Computed values

crystal	space group	system	theory	remark	result	experimental value
W<sub>3</sub>Ta	Immm, #71	(001) biaxial strain, ε<sub>∥</sub> = +2%, ε<sub>⊥</sub> = 0	EAM (force field)	-	softest optical mode frequency at q = 0 (negative if unstable) 115.3 1/cm	-
ZnIr<sub>2</sub>Sc<sub>3</sub>	P4/mmm, #123	-	HSE06	-	softest optical mode frequency at q = 0 (negative if unstable) 89.08 1/cm	-
BeCsP	P-6m2, #187	-	HSE06	-	theoretical direct gap E<sub>g</sub>,dir 1.925 eV	-
MgLiNaS<sub>2</sub>	I-4m2, #119	-	PBEsol	without LO-TO splitting	ω<sub>max</sub>(Γ) 437 1/cm	-
Cs2Na3LiF6	C2	-	HSE06	-	electron effective mass 0.52 mₑ	-
Zn<sub>4</sub>BeS<sub>4</sub>Te	R3m, #160	-3.6% strain along [11-20], no Poisson relaxation	PET-MAD-S 1.6 (machine-learned potential)	-	softest optical mode frequency at q = 0 (negative if unstable) 36.17 1/cm	-
CuRbS	Cmcm, #63	-	PBEsol	-	relative total energy (I4/mmm phase taken as zero) -22.23 meV atom⁻¹	-
CdLa<sub>2</sub>Si<sub>2</sub>	Immm, #71	-	PBEsol	-	formation energy -0.6 eV per atom	-
NiAs-type ScTe	P6<sub>3</sub>/mmc, #194	ε_[1-100] = +1%, uniaxial	LAK	-	electronic DOS in a window of about ±0.2 eV centered on the Fermi energy 0.769 states/eV per atom	-
ordered Cd<sub>0.25</sub>Zn<sub>0.75</sub>Te<sub>0.5</sub>S<sub>0.5</sub>	Amm2, #38	-	r2SCAN+D3(BJ)	-	volume 25 Å^3/atom	-
NbPtCu4	F-43m	-	PBEsol	-	formation energy -0.2 eV per atom	-
MgSrBaSb<sub>2</sub>	Cmc2<sub>1</sub>, #36	-	MACE-MPA-0 (machine-learned potential)	-	softest optical mode frequency at q = 0 (negative if unstable) 50.03 1/cm	-
Cs2AgRhCl6	Fm-3m	-	PBEsol	-	volume 25 Å^3/atom	-
MgCaAsH	P4/nmm, #129	-	TPSSh	-	volume 18 Å^3/atom	-
RbBrF<sub>2</sub>	R-3m, #166	-	PBEsol	-	volume 27 Å^3/atom	-
ordered Zn<sub>1.5</sub>Cd<sub>0.5</sub>AlPN<sub>4</sub>	P1, #1	-	r²SCAN	-	directional harmonic mean hole mass ⟨1/m<sub>h</sub>*⟩⁻¹ 1.162 mₑ	-
AcAg2BSe2S2	C2	-	SevenNet-0 (machine-learned potential)	-	formation energy -0.8 eV per atom	-
Sn<sub>2</sub>BaTl<sub>2</sub>Te<sub>4</sub>	C2/m, #12	ε_[010] = -3%, uniaxial	PBEsol	-	volume 34 Å^3/atom	-
K2LiAlH6	Fm-3m	-0.8% biaxial strain in the (001) plane	HSEsol	-	theoretical bandgap energy 3.4 eV	-
Zn<sub>2</sub>Ba<sub>2</sub>AsSbF<sub>2</sub>	P4mm, #99	-	PBE0-1/3	-	theoretical bandgap energy 1.7 eV	-
GaN	-	(10-10) biaxial strain, ε<sub>∥</sub> = +2%, ε<sub>⊥</sub> = 0	r²SCAN	-	theoretical bandgap energy 1.9 eV	unstrained GaN (P63mc): band gap = 3.34 eV
Sc<sub>3</sub>YC<sub>2</sub>Se<sub>2</sub>	P3m1, #156	-	SCAN+rVV10	-	electronic DOS in a window of about ±0.2 eV centered on the Fermi energy 0.057 states/eV per atom	-
PtAu<sub>2</sub>	Immm, #71	-	r2SCAN+D3(BJ)-ATM	-	electronic DOS in a window of about ±0.2 eV centered on the Fermi energy 0.368 states/eV per atom; average Fermi velocity 8.495 10⁵ m/s; intraband plasma frequency ω<sub>p</sub> (isotropic average) 6.892 eV; ⟨ρλ⟩ (orientational average) 9.903 10⁻¹⁶ Ω m²	-
Nb2TiSiC4	P3m1	+1.6% uniaxial strain along [11-20]	MS1	-	electronic DOS in a window of about ±0.2 eV centered on the Fermi energy 0.426 states/eV per atom; strain energy E<sub>s</sub> 1.621 meV atom⁻¹; stress along the uniaxial loading direction (positive for tension) 2.609 GPa	-